DFT results

| formula | symmetry | case | theory | remark | result | experiment |
|---|---|---|---|---|---|---|
| monoclinic copper manganese tantalum oxide Cu₃Mn₂TaO₆ | No. 12 | - | HSE | - | largest atomic magnetic moment 4.28 Bohr magnetons; saturation magnetisation μ_0M_s 0.00 T; energy of the lowest non-ferromagnetic order relative to the ferromagnetic state -15 meV per magnetic atom | - |
| orthorhombic Li₂MgSiTe₃Se | No. 33 | - | the study of doping limits (r²SCAN, against HSE06's band edges) | - | E_C − E_F at the n-type doping limit 1.19 eV; p-type doping limit relative to the valence band maximum 0.78 eV; lesser of the p-type doping limit above E_V and the n-type doping limit below E_C 0.78 eV | - |
| tetragonal magnesium cadmium oxide Mg₄CdO₅(001) surface | No. 87 | - | the study of adsorption in HSE06 (starting from r²SCAN's structures) | - | adsorption energy E_ads of H at the HSE06 level 0.75 eV | - |
| rhombohedral copper vanadium oxide Cu₃VO₄ | No. 161 | - | r²SCAN+U | - | cell volume per atom 12.5 A^3/atom | - |
| LuZnGaO4 | P4122 | (100) surface | r²SCAN | - | γ_surf 1.29 J m⁻² | - |
| orthorhombic Rb₃VTeSe₃ | No. 62 | - | r²SCAN+rVV10 | - | enthalpy of formation -1.19 eV per atom | - |
| NaRhSi | Pnma | - | r²SCAN | - | bulk modulus B_0 104 GPa | - |
| orthorhombic SrSc₄InON₂ | No. 63 | - | r²SCAN | - | bulk modulus B_0 78 GPa | - |
| hexagonal KAu₅ intermetallic | No. 191 | - | r²SCAN | - | enthalpy of formation -0.25 eV per atom | - |
| Ba(O2)2 | I41/amd | - | r²SCAN | - | enthalpy of formation -1.12 eV per atom | - |
| trigonal barium nickel platinum oxide Ba₂NiPtO₆ | No. 157 | - | r²SCAN+U | - | G 36 GPa; Young's modulus 95 GPa | - |
| CsNdTe2 | R-3m | - | HSE | 4f levels left out | theoretical bandgap energy 1.88 eV | - |
| Mg3N2 | Ia-3 | - | r²SCAN | - | r2SCAN electronic dielectric constant 4.87 | - |
| orthorhombic barium tantalum fluoride Ba₃TaF₁₁ | No. 36 | element: F, temperature: 800, vacancies: 0 | PET-MAD corrected by r²SCAN+rVV10, by classical dynamics | from a line fitted to a curved Arrhenius plot | Arrhenius activation energy of fluorine diffusivity in the pristine bulk crystal from MD simulations using a DFT-corrected machine-learning potential 0.85 eV | - |
| tetragonal ZnGa₂SiP₄ | No. 121 | - | G0W0 with the Wannier-Mott model (from r²SCAN) | with the binding by the Wannier-Mott model | theoretical optical energy gap from BSE on top of G0W0 2.27 eV; energy of the lowest-lying direct excitonic state at the G₀W₀+BSE level 2.27 eV | - |
| YAg2SnTe4 | R-3m | - | r²SCAN | - | bulk modulus B_0 51 GPa | - |
| orthorhombic MoB₂O₆ | No. 31 | - | r²SCAN+U | - | theoretical bandgap energy 3.11 eV | - |
| cubic Laves phase ScCo₂(111) surface | - | - | r²SCAN | - | WF 2.99 eV | - |
| cubic Cs₃Ge₉Si₁₄ | No. 200 | - | r²SCAN | - | crystallographic density D_x 4.07 g/cm³; atomization energy per atom 3.96 eV per atom; density of states at the Fermi level 0.332 per eV per atom | - |
| palmierite-type Ba₃V₂O₈ | - | - | HSE | - | theoretical bandgap energy 5.38 eV | band gap = 3.57 eV (powder, UV-vis diffuse reflectance) |
| tetragonal lithium scandium titanium nitride LiSc₂Ti₂N₅ | No. 86 | - | HSE | - | enthalpy of formation -1.70 eV per atom | - |
| Ba7BiCu4Ir4O24 | P-1 | - | r²SCAN+U | - | net magnetic moment μ 0.00 μ_B/atom | - |
| orthorhombic Co₂IrPd₄ intermetallic | No. 38 | - | r²SCAN | - | crystallographic density D_x 12.61 g/cm³; signed distance to the hull of all other phases (positive above) 98 meV per atom; atomization energy per atom 4.63 eV per atom; density of states at the Fermi level 0.74 per eV per atom | - |
| tetragonal tantalum molybdenum carbide Ta₅Mo₂C₅(001) surface | No. 139 | slab: large | r²SCAN | - | E_ads(H) from r2SCAN -0.39 eV | - |